DFT results

WO3 (P6_3) / HSE06 / average volume per atom: 12.1 A^3/atom [measured: WO3 (P21/c): volume = 13.22 Å³/atom (diffraction)]
ordered Mo3Mg0.5Cd0.5 (Pm-3), (1,1) superlattice / r2SCAN / crystal density: 9.216 g/cm³ / mean nearest-neighbour distance: 2.520 Å / unit cell dimension a: 5.044 Å / mean bond length at the Mg site for 12-fold coordination: 2.797 Å / mean bond length at the Cd site for 12-fold coordination: 2.843 Å
Sc3AsS2 (Immm) / LDA / density of states N(E) averaged over approximately EF ± 0.4 eV: 0.465 states/eV per atom
wurtzite CdS (P63mc) / Stillinger-Weber (force field) / average volume per atom: 24.8 A^3/atom [measured: volume = 25.12 Å³/atom (diffraction)]
CdCN2 (R-3m) / LDA / CBM effective mass: 0.70 m0
Cu5Au5Sn2 (P2), 1 + 1 superlattice / r2SCAN / mean bond length at the Au site for 12-fold coordination: 2.838 Å / mean bond length at the Cu site for 12-fold coordination: 2.814 Å
Co3Fe3Pd2Pt2 (Pmm2), (1,1) superlattice / PBEsol / magnetization M: 1.47 μB/atom
HgSnSe2, two-dimensional structure / rVV10 (remark: doubtful) / conduction band minimum below the vacuum level: 4.75 eV
Ba2CPNI2 (Cm) / PBEsol / CBM effective mass: 1.66 m0
CuCNSe (R3m) / PBEsol / Debye characteristic temperature from elastic data: 255.8 K
Ga2Al2Co3Mn (P4/mmm), (4,4) superlattice / PBEsol / E_form: -0.41 eV/atom
Cu2AgI4 (P-42m) / rSCAN / theoretical bandgap energy: 0.00 eV
ordered ZnSi0.5Ge0.5PSb (P1), (1,1) superlattice / HSE06 / E_form: -0.15 eV/atom
Pt3SrC (P4mm) / PET-OMAD-S (machine-learned potential) / E_form: -0.20 eV/atom
ordered Sn0.5Ge0.5Te, two-dimensional structure, 180°-twisted bilayer, Sn-on-Ge stacking / r²SCAN+rVV10 / unit cell dimension a: 4.133 Å / mean nearest-neighbour distance: 2.857 Å / distance between the outermost atomic planes: 13.88 Å / centre-to-centre interlayer spacing: 8.427 Å
Pd2MgSrSi2 (P-3m1) / r2SCAN / theoretical bandgap energy: 0.00 eV
Cu3Au-type SnPt3 / r2SCAN / average volume per atom: 16.4 A^3/atom [measured: volume = 16.00 Å³/atom (diffraction)]
ordered In0.5Ga0.5VO4 (P2), (1,1) superlattice / PBEsol / CBM effective mass: 1.90 m0
ZnAg4Sr2Ge3 (P-4m2) / HSE03 / average volume per atom: 22.1 A^3/atom
AlLaTeSe (Pm), (1,1) superlattice / RPA@r²SCAN / E_form: -1.33 eV/atom
GeScBiS2Te2 (Pmm2), (2,2) superlattice / r2SCAN / mean bond length at the Bi site for 6-fold coordination: 2.980 Å
LuLaO3 (P2/m), (1,1) superlattice / PBEsol / E_form: -3.46 eV/atom
InScO3 (R3c) / PBEsol / average volume per atom: 12.1 A^3/atom
AgRb2P (Cmcm) / HSE06 / average volume per atom: 31.9 A^3/atom
ordered K0.5Rb0.5CuC2 (P4/mmm), (1,1) superlattice / PBEsol / directionally averaged hole effective mass (harmonic mean): 0.992 m0
tetragonal Mo2B / PBEsol / density of states N(E) averaged over approximately EF ± 0.4 eV: 0.645 states/eV per atom
Ca4SrBaSeTe5 (Cm), (1,1) superlattice / PBEsol / directionally averaged hole effective mass (harmonic mean): 0.334 m0
W3Ge (Pm-3n) / r2SCAN / average volume per atom: 15.3 A^3/atom
ordered CaPbAs0.5P0.5 (P4mm) / mBEEF / average volume per atom: 28.3 A^3/atom
PtNiPd2Si2 (P-4m2), (1,1) superlattice / WC / density of states N(E) averaged over approximately EF ± 0.4 eV: 0.207 states/eV per atom
ordered Hf0.5Ti0.5In0.5Al0.25Ga0.25 (Pmm2), (2,2) superlattice / LDA (remark: doubtful: it includes the strain energy of another functional's geometry) / E_form: -0.34 eV/atom
MnCrS4 (P-6m2), 1 + 1 superlattice / r²SCAN+D3(BJ) / magnetization M: 0.41 μB/atom